Calculated properties

We ran DFT (LDA) on tetragonal In4CsSe3 (P4/mmm) and found that its calculated electronic band gap is 0.0 eV.
When rhombohedral In8TeSSe6 (R3m) is calculated with PET-OMat-S+D3(BJ) (machine-learned potential), the Voigt–Reuss–Hill shear modulus is 14.69 GPa, the E_Hill is 37.23 GPa, the elastic constant C11 is 62.85 GPa, the elastic constant C12 is 21.59 GPa, the elastic constant C13 is 12.44 GPa and the elastic constant C33 is 34.50 GPa.
We ran PBE+D3(BJ) on tetragonal zinc(II) oxide (P4/nmm) and found that its mass density is 5.025 g cm⁻³, its mean nearest-neighbour (NN) spacing is 2.010 Å, its lattice parameter a is 3.976 Å, its length of lattice vector c is 3.402 Å and its average Zn-site bond length (4 nearest neighbors) is 2.010 Å. When ZnO (zincite, P63mc) is measured, the density is 5.68 g/cm³ (from specific gravity).
We ran AM05 on tetragonal cesium superoxide and found that its volume is 23 Å^3/atom. Measurements on it find a volume of 24.55 Å³/atom (diffraction).
We ran rev-vdW-DF2 on trigonal RePbS2Se2 (P3m1) and found that its density of electronic states g(E) within roughly 0.2 eV on either side of the Fermi level is 0.787 states/eV per atom.
We ran DFT-PBE on cubic NbTaK2O6 (Fm-3m) (remark: without LO-TO splitting) and found that its highest Γ-point phonon frequency is 866 cm-1.
When beta-diantimony tetroxide (under uniaxial strain of +3% in the [100] direction) is calculated with PBE+D4, the volume is 13 Å^3/atom. In the lab, unstrained SbO2 (C2/c) shows a volume of 12.66 Å³/atom (diffraction).
When an ultrathin sheet of LiSbSe2 (biaxially strained in plane by +1%) is calculated with MACE-MPA-0+D3(BJ) (machine-learned potential), the energy relative to the unstrained structure is 1.494 meV atom⁻¹ and the average in-plane stress σ_2D (+ tensile, − compressive) is 1.203 N/m.
We ran optB86b-vdW on γ-nickel and found that its magnetization M is 0.6 Bohr magnetons per atom. As measured, it has a saturation moment per atom of 0.6 μB (fcc).
We ran vdW-DF on tetragonal CuSr2O4 (I4/mmm) (remark: doubtful) and found that its density of electronic states g(E) within roughly 0.2 eV on either side of the Fermi level is 0.594 states/eV per atom.
When trigonal ordered In0.25Ga0.75Te (P3m1) is calculated with PBE+D3(BJ), the mass density is 5.549 g cm⁻³, the mean nearest-neighbour (NN) spacing is 2.629 Å, the lattice parameter a is 4.129 Å, the length of lattice vector c is 16.91 Å and the average Te-site bond length (3 nearest neighbors) is 2.727 Å.
When tetragonal GaYN2 (P-4m2) is calculated with DFT-PBE, the calculated electronic band gap is 0.5 eV.